trigonal WNbS2Se2 (space group No. 156), under biaxial strain of +3% in the (0001) plane, other dimensions fixed by PBE+D3(BJ) => average nearest-neighbour interatomic distance 2.501 Å, shortest S nearest-neighbour distance 2.450 Å, first-shell S bond distance (max.) 2.466 Å
alpha′-AlH3 by HSE06@PBE => calculated band gap Eg 3.94 eV; vs expt.: AlH3 (R-3c): optical gap = 3.72 eV (powder, UV-vis diffuse reflectance absorption edge)
orthorhombic SnGeN2 (space group No. 46) by SCAN => calculated Eg^dir 1.743 eV
monoclinic Nb2TiVO8 (space group No. 8) by r2SCAN => net spin moment 0.18 μB/atom
monoclinic Ag2BrI (space group No. 12), +3.6% [010]/[100] shear strain by GFN1-xTB (tight binding) => elastic strain energy 2.395 meV/atom, shearing stress (τ) 0.787 GPa
Pb5ZnS5Se (space group P2) by PET-OMAD-S (machine-learned potential) => formation energy from the elements -0.48 eV atom⁻¹
trigonal TiMo3N4 (space group No. 164), biaxially strained by -2% in the (0001) plane by LDA => N(E) within ~0.2 eV of EF 0.376 states/eV per atom, elastic strain energy 19.41 meV/atom, mean biaxial stress (tension positive) -16.51 GPa
trigonal TiWNa2S4 (space group No. 156), at 1 gigapascals by PBEsol => N(E) within ~0.2 eV of EF 0.520 states/eV per atom, spin polarization P close to the Fermi level -5.44 %, maximum site-projected spin moment 0.431 Bohr magnetons
Ag2Ni3SbO8 (space group R-3m), at 12 GPa by PBEsol => volume 10.6 A^3/atom
tetragonal Na3AuBr4 (space group No. 139) by PBE => density 4.558 g/cm3, average nearest-neighbour interatomic distance 2.944 Å, a-axis length 5.986 Å, length of lattice vector c 11.91 Å, average nearest-neighbor distance at the 6-coordinate Na site 2.999 Å
monoclinic Zn3In2Si3N8 (space group No. 6) by PBEsol => shortest N nearest-neighbour distance 1.698 Å, first-shell N bond distance (max.) 2.087 Å
LiScTe4 (space group P21/c) by LDA => calculated band gap Eg 0.00 eV